Within DFT (PBE), Al3GaN4 [No. 215] (+1.8% [001]/[110] shear strain) is found to have a harmonic mean of the directional hole effective masses of 0.688 m0.
Within WC, Al3AsP2 [No. 9] is found to have a theoretical bandgap energy of 1.4 eV.
WSiGe [P3212] (+1.5% uniaxial strain along [0001]) was studied in r2SCAN meta-GGA (remark: doubtful: the gap is so narrow that the bands may be crossed or inverted), where its theoretical bandgap energy equals 0.1 eV.
Within DFT-LDA, C3GeSi3Sn [No. 6] is found to have an E_form of 0.3 eV atom⁻¹.
Within DFT-LDA, Ge3LiO4 [No. 65] (at 20 GPa) is found to have a volume per atom of 10 Å^3/atom.
Within r2SCAN meta-GGA, SrHfRu4Si4 [C2/m] (-0.8% biaxial strain in the (010) plane) is found to have an electronic density of states near the Fermi level (within about 0.2 eV) of 0.439 states/eV per atom.
Within r2SCAN meta-GGA, SbNbO4 [Cmmm] is found to have a theoretical Eg^dir of 0.627 eV. As measured, SbNbO4 (Pna21) has a band gap of 3.1 eV (powder).
A free-standing 2D crystal of tin selenide (in-plane strain: -0.75%, biaxial) was studied in HSE06@PBE, where its theoretical bandgap energy equals 1.1 eV.
Within DFT (PBE), Cs2CuO2 [No. 139] is found to have an electronic density of states near the Fermi level (within about 0.2 eV) of 0.723 states/eV per atom, a spin polarisation of the electronic states near the Fermi level of -99.25 % and a largest single-site spin moment (m_max) of 0.357 μ_B.
yttrium nickel borocarbide [No. 139] was studied in DFT (PBEsol), where its cell length a equals 3.506 Å, its lattice constant c equals 10.31 Å, its density ρ equals 6.290 g cm⁻³, its mean nearest-neighbor separation equals 1.847 Å, its minimum first-shell coordination distance d_min of Ni equals 2.061 Å and its longest center-to-vertex distance in the Ni coordination polyhedron equals 2.061 Å. In experiments on YNi2B2C (I4/mmm), a = 3.533 Å (298 K).
Within DFT (PBE), O6PbSn2Sr [No. 225] is found to have a lowest Γ-point phonon frequency excluding acoustic modes (imaginary reported as negative) of -178.2 cm⁻¹.
Within DFT (PBE), monoclinic sodium hydroxide (-2% equibiaxial strain in (001)) (remark: doubtful) is found to have a harmonic mean of the directional hole effective masses of 1.384 m0.
HgO3Pb [No. 155] (+1% equibiaxial strain in (0001)) was studied in DFT (PBE), where its volume per atom equals 15 Å^3/atom.
Within r²SCAN+D3(BJ), AlAs3GaIn [No. 156] is found to have a K0 of 70 GPa.
Within rev-vdW-DF2, t-barium tetrafluorostannate (using the PbSnF4 cell parameters) is found to have a mean nearest-neighbor separation of 2.327 Å and a mean Ba-site bond distance (CN = 4) of 2.612 Å.
Within rigid-ion Morse (force field), GeO8Si2Sn [No. 44] (-1% equibiaxial strain in (010)) is found to have a volume per atom of 9 Å^3/atom.
Within PBE+D3(BJ), CuSbF2Cl2 [P4mm] is found to have a theoretical bandgap energy of 0.0 eV.
Within DFT (PBE), Lu3O7Ta [No. 65] is found to have an E_form of -3.4 eV atom⁻¹.
A free-standing 2D crystal of GeInSbTe4 was studied in HSE06 hybrid DFT (remark: doubtful), where its valence band maximum below the vacuum level equals 5.6 eV.
Cd6STe6Zn [No. 8] (+0.5% equibiaxial strain in (100)) was studied in HSE06@PBE, where its theoretical Eg^dir equals 1.411 eV.
As3Ga5InP3 [No. 6] (uniaxial strain ε = -4.5% along [100]) was studied in GFN1-xTB (tight binding), where its volume per atom equals 23 Å^3/atom.
O4SiSn [No. 51] (at 1.5 GPa) was studied in r2SCAN meta-GGA, where its volume per atom equals 22 Å^3/atom.
Within DFT (PBEsol), a free-standing 2D crystal of S6TiZr2 (+2.4% in-plane uniaxial strain perpendicular to the shortest lattice vector, other dimensions fixed) is found to have an electron affinity of 5.6 eV.
FeGeHf [No. 189] was studied in PW91 (remark: doubtful: it includes the strain energy of another functional's geometry), where its E_form equals -0.5 eV atom⁻¹.
Co [Im-3m] was studied in DFT (PBEsol), where its volume per atom equals 11 Å^3/atom. In experiments on Co (Fm-3m), the volume is 11.13 Å³/atom (diffraction).
Within DFT (PBE), AlGa2P4Ti [No. 6] is found to have an E_form of -0.4 eV atom⁻¹.
Within DFT (PBEsol), a free-standing 2D crystal of iron thiogallate (in-plane strain: +2.25%, biaxial) is found to have a magnetic moment per atom of 0.6 μB/atom.
KNi2Se2 [I4/mmm] (at 1.5 GPa) was studied in SevenNet-l3i5 (machine-learned potential), where its volume per atom equals 19 Å^3/atom. When KNi2Se2 (I4/mmm) at ambient pressure is measured, the volume is 20.49 Å³/atom (300 K, diffraction).
Within non-SCC DFTB (tight binding), SiO2 [P6422] (-1.6% biaxial strain in the (0001) plane) is found to have a volume per atom of 13 Å^3/atom. Experimentally, unstrained SiO2 (P6222) has a volume of 13.23 Å³/atom (diffraction).
C2SiTi [No. 186] was studied in PET-OMAD-S (machine-learned potential), where its E_form equals -0.1 eV atom⁻¹.
Hf3N6Ti2Zr [No. 2] was studied in PET-OMat-S (machine-learned potential) (remark: without LO-TO splitting), where its top zone-centre optical mode equals 555 cm⁻¹.
ReSSe [P-3m1] was studied in optB88-vdW, where its volume per atom equals 19 Å^3/atom.